Computed values

Within PBEsol, WMo2Si6 (C222) (uniaxial strain ∥ [010]: +1.6%, transverse dimensions constant) is found to have an E(ε) − E(0) of 4.304 meV per atom and a longitudinal stress in uniaxial tension (+) or compression (−) of 6.492 GPa.
TaTiSi2 (P2_1/m) was studied in PBE, where its DOS within ~0.2 eV of E_F equals 0.532 states/eV per atom.
Within LAK, A15 Ti3Ir (Pm-3n) is found to have a DOS within ~0.2 eV of E_F of 1.186 states/eV per atom.
LaPb3 (Pm-3m) was studied in PBE, where its formation energy from the elements equals -0.4 eV atom⁻¹. Experiment gives LaPb3 (Pm-3m) a formation enthalpy of -49.18 kcal/mol (AuCu3 type, 298 K, DTA).
Within PBEsol, WP (P-6m2) is found to have a DOS within ~0.2 eV of E_F of 0.398 states/eV per atom and a mean Fermi velocity ⟨v_F⟩ of 6.609 10⁵ m/s.
CaMnBi2 (I-4m2) was studied in PBEsol (remark: doubtful), where its DOS within ~0.2 eV of E_F equals 0.271 states/eV per atom.
Within PBE, wurtzite BP (P6_3mc) (uniaxially strained by -3% along [11-20]) is found to have an E(ε) − E(0) of 13.89 meV per atom and a longitudinal stress in uniaxial tension (+) or compression (−) of -12.81 GPa.
Co2TiAl4 (Cm) (-2.25% uniaxial strain along [001], other dimensions held) was studied in SCAN, where its DOS within ~0.2 eV of E_F equals 0.519 states/eV per atom.
A two-dimensional (2D) nanosheet of BiScSeTe2 (+1.2% uniaxial strain along the shortest lattice vector) was studied in r2SCAN, where its ionization energy equals 5.6 eV.
BaCuP (P6_3/mmc) was studied in LDA, where its average volume per atom equals 22 Å³ per atom.
HgZnTe2 (R3m) was studied in r2SCAN, where its average volume per atom equals 32 Å³ per atom.
Within HSEsol, TiSiO4 (Cmmm) (+1.5% biaxial strain in the (001) plane) is found to have a theoretical E_gap of 2.6 eV.
Ga4N3P (P-43m) (on the lattice of Al4N3P) was studied in PET-OMAD-S (machine-learned potential), where its lowest ω_opt(Γ) (< 0 if imaginary) equals 148.7 cm⁻¹.
SrPbTi2O6 (P4/mmm) was studied in optB88-vdW (remark: doubtful), where its electron band mass equals 0.62 m_e.
Within PBEsol, Lu2O3 (R-3c) (remark: without LO-TO splitting) is found to have a maximum zone-center phonon frequency (no LO-TO splitting) of 603 cm⁻¹. Measurements on Lu2O3 (Ia-3) find a highest zone-centre phonon of 612 cm⁻¹ (Raman).
In3P2As (I-4m2) was studied in GFN1-xTB (tight binding), where its incompressibility equals 62 GPa.